{"formula": "MgZnPb4Sn2Se4S4", "sg": "Pm, no. 6", "case": "under an applied pressure of 8 GPa", "xc": "PBEsol", "lattice constant a [Å]": 6.929, "lattice constant b [Å]": 3.897, "lattice constant c [Å]": 13.13, "density [g/cm³]": 7.641, "mean distance to the nearest neighbour [Å]": 2.664, "shortest distance from Se to its first shell of neighbours [Å]": 2.664}
{"formula": "FeV2S4", "sg": "C2/m, no. 12", "xc": "PBEsol", "lattice constant a [Å]": 11.83, "lattice constant b [Å]": 3.142, "lattice constant c [Å]": 5.696, "density [g/cm³]": 4.978, "mean distance to the nearest neighbour [Å]": 2.265, "β of the conventional cell [°]": 115.7}
{"formula": "LaRh3B", "sg": "Pm-3m, no. 221", "xc": "PBEsol", "lattice constant a [Å]": 4.224, "density [g/cm³]": 10.10, "mean distance to the nearest neighbour [Å]": 2.287, "measured": "a = 4.251 Å (powder)"}
{"formula": "C20H12F2N4O4", "sg": "C2/c, no. 15", "case": "+0.5% isotropic strain within the (100) plane", "xc": "rVV10", "lattice constant a [Å]": 10.20, "lattice constant b [Å]": 9.645, "lattice constant c [Å]": 17.26, "density [g/cm³]": 1.625, "mean distance to the nearest neighbour [Å]": 1.186, "shortest distance from N to its first shell of neighbours [Å]": 1.337, "measured": "C20H12F2N4O4 (C2/c): a = 10.8, b = 9.616, c = 17.421 Å (single crystal, 293 K, single-crystal diffraction, on the paper's own axes)"}
{"formula": "TiMoS2Se2", "sg": "P3m1, no. 156", "case": "uniaxial strain ∥ [11-20]: -1.5%", "xc": "r2SCAN+D3(BJ)", "lattice constant a [Å]": 3.312, "lattice constant c [Å]": 12.52, "density [g/cm³]": 5.157, "mean distance to the nearest neighbour [Å]": 2.448, "shortest distance from S to its first shell of neighbours [Å]": 2.394, "longest distance from S to its first shell of neighbours [Å]": 2.430}
{"formula": "MnGa2Al6", "sg": "P-62c, no. 190", "xc": "r2SCAN", "lattice constant a [Å]": 7.091, "lattice constant c [Å]": 6.291, "density [g/cm³]": 4.319, "mean distance to the nearest neighbour [Å]": 2.559}
{"formula": "Ti2FePdSb2", "sg": "I-42d", "xc": "HSE06", "lattice constant a [Å]": 6.006, "lattice constant c [Å]": 11.85, "density [g/cm³]": 7.792, "mean distance to the nearest neighbour [Å]": 2.550, "shortest distance from Sb to its first shell of neighbours [Å]": 2.544, "longest distance from Sb to its first shell of neighbours [Å]": 3.196}
{"formula": "Pb2Se3", "sg": "C2/c, no. 15", "xc": "PBEsol", "lattice constant a [Å]": 9.913, "lattice constant b [Å]": 6.452, "lattice constant c [Å]": 8.968, "density [g/cm³]": 8.038, "mean distance to the nearest neighbour [Å]": 2.756, "β of the conventional cell [°]": 110.2}
{"formula": "Ta3W3Ti2", "sg": "Immm, no. 71", "case": "under an applied pressure of 16 GPa", "xc": "r2SCAN", "lattice constant a [Å]": 3.165, "lattice constant b [Å]": 4.441, "lattice constant c [Å]": 17.92, "density [g/cm³]": 15.70, "mean distance to the nearest neighbour [Å]": 2.678, "shortest distance from Ti to its first shell of neighbours [Å]": 2.630}
{"formula": "Y3Lu3Ta2O14", "sg": "C2", "xc": "r2SCAN", "lattice constant a [Å]": 10.42, "lattice constant b [Å]": 7.476, "lattice constant c [Å]": 7.384, "density [g/cm³]": 7.952, "mean distance to the nearest neighbour [Å]": 2.085, "β of the conventional cell [°]": 90.04}
{"formula": "Ag4Tl4S6TeSe", "sg": "P1, no. 1", "case": "uniaxial strain ∥ [001]: +1.2%", "xc": "PBEsol", "lattice constant a [Å]": 7.219, "lattice constant b [Å]": 7.252, "lattice constant c [Å]": 8.521, "density [g/cm³]": 6.482, "mean distance to the nearest neighbour [Å]": 2.534, "shortest distance from Se to its first shell of neighbours [Å]": 2.627}
{"formula": "Bi4SSe5", "sg": "C2/m, no. 12", "xc": "r2SCAN", "lattice constant a [Å]": 18.36, "lattice constant b [Å]": 4.164, "lattice constant c [Å]": 8.242, "density [g/cm³]": 6.833, "mean distance to the nearest neighbour [Å]": 2.766, "β of the conventional cell [°]": 103.1}